PBEsol predicts that inverse spinel In2CdO4 (Imma) (+1.5% (001) biaxial strain) has a volume of 14.0 Å³/atom. When unstrained In2CdO4 (Fd-3m) is measured, the volume is 13.75 Å³/atom (diffraction).

vdW-DF-C09 predicts that GaAlO3 (Cm) (-0.8% biaxial strain in the (001) plane) has a calculated band gap of 2.93 eV. In the lab, GaAlO3 (alloy, R-3c) shows a band gap of 6.45 eV (film, XPS energy-loss onset).